First-principles data

formula	space group	system	lab value	method	volume [Å³/atom]
Zr2NbCN2	Cm	Cm ordering, 67% unlike pairs	-	MACE-MPA-0 (machine-learned potential)	13
ordered Mg2Ge0.5Si0.5O4	P3m1	under uniaxial strain of -0.8% in the [0001] direction	-	GGA-PBEsol	11
SrGe2O5	P-1	-	-	r²SCAN	12
rock-salt GeSe	Fm-3m	at p = 2 GPa	GeSe (Pnma) at ambient pressure: volume = 22.91 Å³/atom (diffraction)	PBE+SOC	22
ordered MgSn0.5Ge0.5O3	R3	+2% (11-20) biaxial strain	-	PBE+D3(BJ)	11
Al2CTe	R3m	-	-	GGA-PBEsol	19
Ti3TaAl8	Imm2	+2% (010) biaxial strain	-	r²SCAN	16
rock-salt YSe	Fm-3m	-	volume = 23.76 Å³/atom (diffraction)	GGA-PBEsol	23
ordered AlAs0.5Sb0.5	P-4m2	-	-	GGA-PBE	27
ZnAl2P2I2	R3m	-	-	rVV10	28
MgB2SnO6	R-3	-	volume = 9.55 Å³/atom (diffraction)	GGA-PBE	10
MnSb	F-43m	-	MnSb (P63/mmc): volume = 21.57 Å³/atom (diffraction)	GGA-PBEsol	28
rock-salt PbTe	Fm-3m	-	volume = 33.61 Å³/atom (298 K, diffraction)	MS2	33
Ni5Ga3	Cmmm	+1% uniaxial strain along [001]	unstrained Ni5Ga3 (Cmmm): volume = 11.92 Å³/atom (diffraction)	GGA-PBEsol	11
GeScSbS4	I-4m2	-	-	GGA-PBEsol	21
MnTe	I-4m2	-	MnTe (P63/mmc): volume = 26.62 Å³/atom (diffraction)	GGA-PBE	31
CdHgZnTe3	Imm2	-	-	GGA-PBEsol	32
27R-SiC	-	-	volume = 10.34 Å³/atom (27-layer polytype, diffraction)	PET-OMat-S (machine-learned potential)	10
CaIn2ZrO6	R32	-	-	MACE-MPA-0 (machine-learned potential)	13
ZrN	P6_3/mmc	-	ZrN (Fm-3m): volume = 11.99 Å³/atom (diffraction)	rev-vdW-DF2	12
SiCO4	P2	+3% biaxial strain in the (001) plane	-	GGA-PBEsol	10
La2Mn2GeO9	C2/m	-	-	PBE+U	13
Au2CuInSn4	Pmn2_1	at p = 0.5 GPa	-	PET-MAD-S 1.6 (machine-learned potential)	23
cubic SrZrO3	Pm-3m	-	SrZrO3 (Pnma): volume = 13.79 Å³/atom (diffraction)	PET-OMAD-S+D3(BJ) (machine-learned potential)	14
FeCl3	Pm-3m	at 2 GPa	FeCl3 (R-3) at ambient pressure: volume = 23.12 Å³/atom (diffraction)	GGA-PBE	26
HfWTi2O8	Pm	-0.5% (001) biaxial strain	-	SevenNet-0 (machine-learned potential)	12
wurtzite Si0.5Ge0.5	P6_3mc	under uniaxial strain of +1.2% in the [11-20] direction	-	BLYP	23
Sc2Al3BN6	Cm	-	-	GGA-PBEsol	11
RbTe2Se6	R-3m	-	-	PET-MAD-S 1.6 (machine-learned potential)	35
AgCu3Ni2Sn2	Amm2	at 12 GPa	-	GGA-PBE	14
In6AlAs7	Cm	-	-	r²SCAN	28
Cu2ZnSnO4	P-3m1	+1.5% (0001) biaxial strain	-	rigid-ion Morse (force field)	14